First-principles data

CaPdH (P4/mmm) / isotropic Eliashberg theory in r2SCAN / isotropic Eliashberg T$_{c}$ (r2SCAN): 0.2 K
PbTlAu (F$\bar{4}$3m) / isotropic Eliashberg theory in r2SCAN / isotropic Eliashberg T$_{c}$ (r2SCAN): 2.3 K
HfAs (P6$_{3}$/mmc) / isotropic Eliashberg theory in r2SCAN / isotropic Eliashberg T$_{c}$ (r2SCAN): 0.2 K
YCH (C2/m) / isotropic Eliashberg theory in r2SCAN / isotropic Eliashberg T$_{c}$ (r2SCAN): 1.6 K
AlLa$_{3}$ (Pm$\bar{3}$m) / isotropic Eliashberg theory in r2SCAN / isotropic Eliashberg T$_{c}$ (r2SCAN): 16.0 K; vs measured: superconducting temperature 6.06 K (roughly, by heat capacity, on a single crystal)
ScAl3 (I4/mmm) / isotropic Eliashberg theory in r2SCAN / isotropic Eliashberg T$_{c}$ (r2SCAN): 0.0 K
CdHgPt (Pmmm) / isotropic Eliashberg theory in r2SCAN / isotropic Eliashberg T$_{c}$ (r2SCAN): 0.0 K
Sn$_{3}$Sr$_{2}$Ba$_{2}$Si (Imm2) / isotropic Eliashberg theory in r2SCAN / isotropic Eliashberg T$_{c}$ (r2SCAN): 0.0 K
ZnRu (P4/nmm) / isotropic Eliashberg theory in r2SCAN / isotropic Eliashberg T$_{c}$ (r2SCAN): 0.1 K
Al$_{4}$Sr (I4/mmm) / isotropic Eliashberg theory in r2SCAN / isotropic Eliashberg T$_{c}$ (r2SCAN): 0.0 K
Be$_{2}$CuPt (P4/mmm) / isotropic Eliashberg theory in r2SCAN / isotropic Eliashberg T$_{c}$ (r2SCAN): 2.7 K
Pt$_{3}$LaSi (P4mm) / isotropic Eliashberg theory in r2SCAN / isotropic Eliashberg T$_{c}$ (r2SCAN): 1.6 K; vs measured: superconducting temperature 0.6 K
LiPb3 (Pm-3m) / isotropic Eliashberg theory in r2SCAN / isotropic Eliashberg T$_{c}$ (r2SCAN): 6.5 K
AlBe$_{2}$Pd$_{2}$Sc (Cmmm) / isotropic Eliashberg theory in r2SCAN / isotropic Eliashberg T$_{c}$ (r2SCAN): 5.1 K
BiThPo (P4/nmm) / isotropic Eliashberg theory in r2SCAN / isotropic Eliashberg T$_{c}$ (r2SCAN): 0.0 K
Ca$_{3}$Li$_{2}$C$_{4}$ (I4/mmm) / isotropic Eliashberg theory in r2SCAN / isotropic Eliashberg T$_{c}$ (r2SCAN): 2.9 K
BiRuZr$_{6}$Se (P$\bar{6}$) / isotropic Eliashberg theory in r2SCAN / isotropic Eliashberg T$_{c}$ (r2SCAN): 2.4 K
Sn$_{3}$Sr (P4mm) / isotropic Eliashberg theory in r2SCAN / isotropic Eliashberg T$_{c}$ (r2SCAN): 2.2 K
ZnPt$_{7}$ (Fm$\bar{3}$m) / isotropic Eliashberg theory in r2SCAN / isotropic Eliashberg T$_{c}$ (r2SCAN): 0.7 K
PdNaTe (F$\bar{4}$3m) / isotropic Eliashberg theory in r2SCAN / isotropic Eliashberg T$_{c}$ (r2SCAN): 1.1 K
Nb3B4 (Immm) / isotropic Eliashberg theory in r2SCAN / isotropic Eliashberg T$_{c}$ (r2SCAN): 0.2 K
IrLi$_{2}$N (Immm) / isotropic Eliashberg theory in r2SCAN / isotropic Eliashberg T$_{c}$ (r2SCAN): 0.2 K
LiPdH (P4/mmm) / isotropic Eliashberg theory in r2SCAN / isotropic Eliashberg T$_{c}$ (r2SCAN): 0.5 K
Sr3Hg2 (P4/mbm) / isotropic Eliashberg theory in r2SCAN / isotropic Eliashberg T$_{c}$ (r2SCAN): 0.2 K
Sr$_{4}$Ra (I4/m) / isotropic Eliashberg theory in r2SCAN / isotropic Eliashberg T$_{c}$ (r2SCAN): 0.0 K
Rh$_{3}$Ru$_{2}$Sr$_{2}$B$_{4}$ (Fmmm) / isotropic Eliashberg theory in r2SCAN / isotropic Eliashberg T$_{c}$ (r2SCAN): 2.5 K
InTh$_{2}$ (I4/mcm) / isotropic Eliashberg theory in r2SCAN / isotropic Eliashberg T$_{c}$ (r2SCAN): 0.2 K
ZnPtGe (P4$_{2}$/mmc) / isotropic Eliashberg theory in r2SCAN / isotropic Eliashberg T$_{c}$ (r2SCAN): 3.2 K
ScGe$_{2}$ (Cmcm) / isotropic Eliashberg theory in r2SCAN / isotropic Eliashberg T$_{c}$ (r2SCAN): 1.2 K; vs measured: superconducting temperature 1.3 K
Ga$_{2}$Ru$_{2}$LaB (P4/mmm) / isotropic Eliashberg theory in r2SCAN / isotropic Eliashberg T$_{c}$ (r2SCAN): 0.0 K
IrAc$_{3}$ (P$\bar{3}$m1) / isotropic Eliashberg theory in r2SCAN / isotropic Eliashberg T$_{c}$ (r2SCAN): 1.6 K
Ag$_{2}$YLu (Fm$\bar{3}$m) / isotropic Eliashberg theory in r2SCAN / isotropic Eliashberg T$_{c}$ (r2SCAN): 0.0 K